First-principles data

Calculations on RuO4 (C2/c) (-1.5% uniaxial strain along [100]) with HSE06+D3(BJ) yield a calculated minimum vertical band gap of 3.562 eV and a median photon energy hν for optical transitions of 6.297 eV. Calculations on BaCaSr2Zn2Bi4 (Cm) ((001) in-plane biaxial strain of +1.5%) with DFT-r2SCAN yield a calculated minimum vertical band gap of 0.190 eV. With M06, we obtain for orthorhombic Ga$_2$SeTe$_2$ (Imm2, #44) (uniaxial [100] strain of +2.25%) a calculated minimum vertical band gap of 2.433 eV. Experimentally, unstrained Ga2SeTe2 (defect zincblende with ordered vacancy planes, F-43m) has a band gap of 1.22 eV (optical transmission and reflectance). Calculations on In4Al2P5As (P3m1) (on the lattice of In4Ga2P5As) with DFT-HSE06 yield a calculated minimum vertical band gap of 1.546 eV. With PBEsol0, we obtain for rhombohedral CdInSbTe (R3m, #160) a calculated minimum vertical band gap of 1.498 eV. With DFT (LDA), we obtain for trigonal PbSnZnSe$_3$ (P3m1, #156) a calculated minimum vertical band gap of 1.137 eV. With DFT-r2SCAN, we obtain for rhombohedral Ga$_4$Al$_3$N$_7$ (R3m, #160) a calculated minimum vertical band gap of 2.766 eV. With HSE06+D3, we obtain for hexagonal CHF$_3$ (P6$_3$, #173) (under 8 GPa) a calculated minimum vertical band gap of 12.63 eV.